First-principles data

cubic perovskite CaTiO3 was studied in AFQMC, where its volume equals 11.4 Å³/atom. In the lab, CaTiO3 (Pnma) shows a volume of 11.18 Å³/atom (298 K, diffraction). K3ZnF6 in P-1 (+3% biaxial strain in the (001) plane) was studied in PET-MAD-S 1.6 (machine-learned potential), where its volume equals 16.4 Å³/atom. Within PET-OMAD-S (machine-learned potential), ordered Mg0.25Cd0.25Zn0.5Te0.25Se0.75 in Cm, #8 is found to have a volume of 26.1 Å³/atom. wolframite-type ScTaO4 (-1% uniaxial strain along [100]) was studied in r2SCAN+D3(BJ), where its volume equals 11.5 Å³/atom. Within DFT-PBEsol, Rb4AuBr3 in Cmmm is found to have a volume of 40.3 Å³/atom. B6NP5 in P3m1, #156 was studied in DFT-HSE06, where its volume equals 10.6 Å³/atom. Within DFT-r2SCAN, ordered ZnS0.5Se0.5 in R3m, #160 (+1% biaxial strain in the (0001) plane) is found to have a volume of 21.4 Å³/atom. Within optB88-vdW, LaAg in Cmcm is found to have a volume of 28.5 Å³/atom. Experimentally, LaAg (Pm-3m) has a volume of 26.58 Å³/atom (diffraction). Within DFT-HSE06, Mg3Pd6Ag2Au in C2/m, #12 is found to have a volume of 16.0 Å³/atom. Within PET-MAD-S 1.6 (machine-learned potential), Zn2Hg4Se5Te in P3m1 (+3% biaxial strain in the (10-10) plane) is found to have a volume of 29.0 Å³/atom. Within PET-OMAD-S (machine-learned potential), Mg2Ge4TeS2Se3 in Cm is found to have a volume of 21.3 Å³/atom. Within DFT-HSE06, Ca2HgSi in Fm-3m, #225 is found to have a volume of 25.3 Å³/atom.